When C8H8N4O2 in P21/c is calculated with r²SCAN+D3(BJ)-ATM, the atomic volume is 9 Å3/atom. When it is measured, the volume is 8.95 Å³/atom (100 K, diffraction).
We ran hybrid DFT (HSE06) on MgVF5 in C2/c and found that its atomic volume is 12 Å3/atom.
When Hf2Zr2S7Se in P3m1 (+2% uniaxial strain along [0001]) is calculated with HSE06+D3, the atomic volume is 24 Å3/atom.
We ran rVV10 on Se in R-3m and found that its atomic volume is 27 Å3/atom. Experiment gives Se (P21/c) a volume of 29.25 Å³/atom (150 K, diffraction).
When the palladium germanide PdGe2 in Cmce (uniaxial [001] strain of +1.5%) is calculated with hybrid DFT (HSE06), the atomic volume is 17 Å3/atom.
When Mg2AsP7 in P1 (-2% uniaxial strain along [001]) is calculated with DFT (PBEsol), the atomic volume is 20 Å3/atom.
We ran DFT (PBEsol) on θ-TaN in P-6m2 and found that its atomic volume is 11 Å3/atom. Experiment gives it a volume of 10.78 Å³/atom (diffraction).
We ran DFT (r2SCAN) on intermetallic Cu4AgAl5 in P4/mmm (uniaxial [110] strain of -2.4%) and found that its atomic volume is 14 Å3/atom.
We ran MACE-MPA-0+D3(BJ) (machine-learned potential) on Li14Mn2O9 in P-3 (+3% biaxial strain in the (0001) plane) and found that its atomic volume is 10 Å3/atom.
We ran PET-OMat-S (machine-learned potential) on the vanadium zirconium sulfide VZrS4 in I-4 and found that its atomic volume is 29 Å3/atom.
When BN4PSi in R3 is calculated with hybrid DFT (HSE06), the atomic volume is 12 Å3/atom.
When Zr2AgNi3In2 in P-4m2 (-1.5% uniaxial strain along [001]) is calculated with SOGGA11, the atomic volume is 17 Å3/atom.